Simulation summary

- TaNb$_{2}$C$_{3}$ (space group P-6m2): PET-OMat-S (machine-learned potential) elastic constant C44 49.89 GPa
- PdNiAgIn$_{2}$ (space group P3m1), +1.5% (0001) biaxial strain: PBEsol strain normal to the (0001) plane -0.944 %
- SnPbZr$_{2}$O$_{6}$ (space group Pmm2), +1.5% uniaxial strain parallel to [010]: LDA (remark: doubtful: it includes the strain energy of another functional's geometry) energy relative to the unstrained cell 5.720 meV/atom
- Sc2O3 (space group R-3c), +2% uniaxial strain along [0001], other dimensions held: HSE06 calculated smallest direct gap 6.150 eV [experiment: unstrained Sc2O3 (Ia-3): band gap 5.9 eV (single crystal)]
- ZrTi$_{2}$Mo$_{2}$N$_{5}$ (space group C2/m), -1% (001) biaxial strain: PBE longest distance from Mo to its first shell of neighbours 2.317 Å, strain normal to the (001) plane 0.721 %
- NaYF$_{4}$ (sodium yttrium fluoride) (space group R-3m): PBE elastic constant C33 60.87 GPa, elastic constant C44 24.00 GPa, Poisson's ratio (Hill average) 0.258, longitudinal speed of sound in a polycrystal 4.912 km/s, transverse speed of sound in a polycrystal 2.805 km/s, elastic Debye temperature 382.2 K
- LaFeCu4In (space group R-3m): PBE volume 16.6 Å³ per atom
- MoGeSi (space group I4mm): MACE-MPA-0 (machine-learned potential) formation energy -0.30 eV per atom
- Ba8Bi4OH2 (space group I4/mmm): PBEsol (remark: doubtful) lattice constant a 5.181 Å [experiment: a = 5.191, c = 38.376 Å (X-ray diffraction)]
- W2MoO9 (space group Cmmm), +3% biaxial strain in the (100) plane: MACE-MPA-0 (machine-learned potential) energy relative to the unstrained cell 34.37 meV/atom, mean in-plane stress, positive in tension 11.08 GPa
- orthorhombic zinc germanium nitride: rev-vdW-DF2 hole mass (harmonic mean over directions) 0.446 m_e
- Mn$_{6}$SnBi (space group P-6m2), -2% (11-20) biaxial strain: PBE lattice constant a 5.478 Å, lattice constant c 4.246 Å, density 9.710 g/cm³, mean distance to the nearest neighbour 2.513 Å, shortest distance from Sn to its first shell of neighbours 2.745 Å, longest distance from Sn to its first shell of neighbours 2.821 Å
- Fe$_{6}$CoNi (space group P4/mmm): PBEsol calculated band gap 0.00 eV
- In2O3 (space group Pbcn): PBE lattice constant a 8.087 Å, lattice constant b 5.593 Å, lattice constant c 5.685 Å, density 7.171 g/cm³, mean distance to the nearest neighbour 2.171 Å, shortest distance from In to its first shell of neighbours 2.165 Å [experiment: a = 7.929, b = 5.482, c = 5.59 Å (powder, on the paper's own axes); In2O3 (bixbyite, Ia-3): density 7.12 g/cm³ (theoretical density from X-ray cell)]
- Ni$_{3}$In$_{2}$Bi$_{2}$ (space group C2/m), +3% (100) biaxial strain: r2SCAN volume 20.1 Å³ per atom
- ordered Sn$_{0.75}$Ge$_{0.25}$Te$_{0.75}$Se$_{0.25}$ (space group R3m), -3% (0001) biaxial strain: PBE energy relative to the unstrained cell 8.596 meV/atom, mean in-plane stress, positive in tension -1.353 GPa
- Cu2GaAlTe4 (space group I-4): PBE lattice constant a 6.098 Å, lattice constant c 12.14 Å, density 5.400 g/cm³, mean distance to the nearest neighbour 2.618 Å, shortest distance from Cu to its first shell of neighbours 2.598 Å, longest distance from Cu to its first shell of neighbours 2.599 Å
- ordered Ge$_{0.5}$Si$_{2.5}$N$_{4}$ (space group R-3m), +1.5% equibiaxial strain in (0001), other strain components zero: HSE06@PBE calculated smallest direct gap 3.521 eV
- beta-cristobalite silica (space group I-42d): PBE static dielectric constant 3.9 [experiment: SiO2 (phase not stated): static permittivity 3.9]
- NbW3S7Se (space group Pm), -1% biaxial strain in the (001) plane: LDA energy relative to the unstrained cell 3.260 meV/atom, mean in-plane stress, positive in tension -3.103 GPa
- 10H-silicon carbide (space group P3m1), at 10 GPa: r2SCAN mean electron effective mass 0.46 electron masses [experiment: SiC (α, wurtzite, P63mc) at ambient pressure: electron mass 0.6 m_e]
- diamond cubic silicon (space group Fd-3m): PBE (remark: without LO-TO splitting) highest zone-center phonon frequency 500 cm⁻¹ [experiment: highest zone-centre phonon 520 cm⁻¹ (Raman scattering)]
- ordered Ti$_{0.5}$Zr$_{0.5}$O$_{2}$ (space group Cmmm): PBEsol0 calculated smallest direct gap 4.605 eV [experiment: Ti0.5Zr0.5O2 (alloy, Pbcn): band gap 3.65 eV (diffuse reflectance at room temperature)]
- Ru$_{3}$Pt (space group Pmm2), +0.8% uniaxial strain parallel to [010]: PBEsol lattice constant a 2.709 Å, lattice constant b 4.338 Å, lattice constant c 4.688 Å, density 15.02 g/cm³, mean distance to the nearest neighbour 2.663 Å, shortest distance from Ru to its first shell of neighbours 2.655 Å
- SnGeRhVS$_{6}$, 2D sheet: r2SCAN (remark: doubtful) electron affinity 4.00 eV
- GeSiO4 (space group P-3m1), at 6 GPa: PBE volume 18.4 Å³ per atom
- SrLaGaO$_{4}$ (strontium lanthanum gallate) (space group I4mm): PBEsol (remark: without LO-TO splitting) highest zone-center phonon frequency 648 cm⁻¹ [experiment: SrLaGaO4 (alloy, I4/mmm): highest zone-centre phonon 663.2 cm⁻¹ (300 K, infrared reflectance fit)]
- WS$_{2}$ (tungsten disulfide) (space group R3m): PBE+D3(BJ) density 7.912 g/cm³, mean distance to the nearest neighbour 2.408 Å, lattice constant a 3.156 Å, lattice constant c 18.10 Å, shortest distance from W to another atom 2.407 Å [experiment: density 7.73 g/cm³ (3R), a = 3.16, c = 18.45 Å (3R)]
- Nb4CN3 (space group Pm-3m): PBEsol density of states within about 0.2 eV of the Fermi level 0.466 states/eV per atom
- AgAuSn$_{6}$Bi$_{2}$ (space group P2): LDA density of states within about 0.2 eV of the Fermi level 0.407 states/eV per atom
- ordered Ga$_{0.4}$Al$_{0.6}$P (space group C2): r2SCAN calculated smallest direct gap 2.420 eV
- ordered InP$_{0.625}$As$_{0.375}$ (space group Pm): PBE mean distance from the In site to its 4 nearest neighbours 2.617 Å